First-principles data

At the r²SCAN level, orthorhombic Co$_{3}$Ni$_{3}$GeSi$_{5}$ in Pmm2 shows a formation energy of -0.31 eV per atom. According to rev-vdW-DF2, a substitutional tin impurity at the platinum site (Sn$_{\mathrm{Pt}}$) in sudovikovite (PtSe$_{2}$) (on 1 of 9 sublattice sites) (remark: doubtful: it relaxed to a cell whose proportions differ from the given one's by over 8%) has a density of states within about 0.4 eV of the Fermi energy of 0.270 states/eV per atom. According to r²SCAN+rVV10, monoclinic ScInTe$_{3}$ in Cc has a calculated largest energy gap near the Fermi level of 0.746 eV and a calculated highest occupied to lowest unoccupied eigenvalue gap of 0.746 eV. As measured, TiFe2Si (full Heusler L2_1, Fm-3m) has a band gap of 0.4 eV (film, 300 K, optical absorption). According to PBEsol+DMFT, cubic TiFe$_{2}$Si(110) surface in Fm$\bar{3}$m (film thickness 8.0 Å) has a calculated bandgap of 0.00 eV. According to r²SCAN+D3(BJ), a neutral vacant hafnium site (Va$_{\mathrm{Hf}}$) (next to 3 S and 3 Se) in trigonal Hf$_{2}$TiSSe$_{5}$ in P3m1 (36-atom simulation cell) (remark: doubtful: the cell, or its vacuum, may be too small for this result) has an average outward displacement of the defect's nearest neighbors of 0.217 Å and a largest displacement of a host atom of 1.075 Å. According to r²SCAN, CdHg4SSe4 in I-4m2 has a cell length a of 4.337 Å, a cell length c of 30.50 Å, a calculated density of 7.309 g/cm^3, a mean NN distance of 2.640 Å and a separation of the closest pair of atoms of 2.586 Å. At the GGA-PBEsol level, the (11-20) surface of MgHg3Te4 in R3m (11.5 Å film) shows an E$_{surf}$ of 0.22 J m⁻². According to SevenNet-0 (machine-learned potential), cubic HfNbMnCo in F$\bar{4}$3m has a G$_{VRH}$ of 21.10 GPa, a Hill Young's modulus E$_{H}$ of 61.06 GPa, a single-crystal elastic constant C11 of 251.9 GPa, a single-crystal elastic constant C12 of 160.8 GPa, a single-crystal elastic constant C44 of 11.88 GPa and a Poisson's ratio (Voigt–Reuss–Hill average) of 0.447.